DFT results

| Formula | Symmetry | System | Theory | Remark | Result | lab value |
|---|---|---|---|---|---|---|
| Al | Fm-3m | (111) surface, 11.5 Å film | rSCAN | - | density of states within about 0.2 eV of the Fermi level 0.408 states/eV per atom | - |
| Ni3Al4 | C2/m | - | vdW-DF-cx | doubtful: it includes the strain energy of another functional's geometry | formation energy -0.4 eV per atom | - |
| Cd2ZnSe3 | P3m1 | point defect Li_{Zn} (site 2 of 2), 1 in 6 | GGA-PBEsol | - | theoretical widest gap near the Fermi level 0.725 eV; theoretical gap between filled and empty levels 0.000 eV | undoped Cd2ZnSe3 (alloy, P63mc): band gap 1.99 eV (295 K, photoluminescence) |
| ordered Al0.5Ga0.5As0.5Sb0.5 | Pm | - | PET-MAD-S 1.6 (machine-learned potential) | - | volume 26 Å³ per atom | - |
| ordered In0.5Ga0.5P | P3m1 | - | HSE06@PBE | - | theoretical band gap 1.6 eV | In0.5Ga0.5P (phase not stated): band gap 1.83 eV (p-type) |
| In2AlSb3 | I-4m2 | - | HSE06@PBE | - | theoretical band gap 0.8 eV | - |
| β-GaS | - | two-dimensional structure, 2 layers | revPBE+D3(BJ) | - | ionization potential 5.8 eV | GaS (P63/mmc): ionisation energy 6.5 eV (ultraviolet photoemission in ultrahigh vacuum) |
| (11-20) Sn4PbS3Te2 surface | R3m | 4.3 Å film | r²SCAN | - | ionization potential 4.9 eV | - |
| Hf2Ta3NbN6 | P-6m2 | neutral Ta-on-Hf antisite, 48-atom cell, from the pure elements | GGA-PBEsol | doubtful | formation energy 1.1 eV | - |
| fcc Ir | Fm-3m | neutral Ir interstitial, 27-atom cell, from the pure elements | r²SCAN | - | formation energy 11.3 eV | - |
| ZnSe | P4/nmm | two-dimensional structure, 2 layers | HSE06@PBE | - | electron affinity 3.4 eV | ZnSe (cubic, F-43m): electron affinity 4.09 eV |
| Zr2CrB2 | P4/mbm | V substituting for Zr, 1 in 12 | GGA-PBE | not the ground state | substitution energy 0.2 eV | - |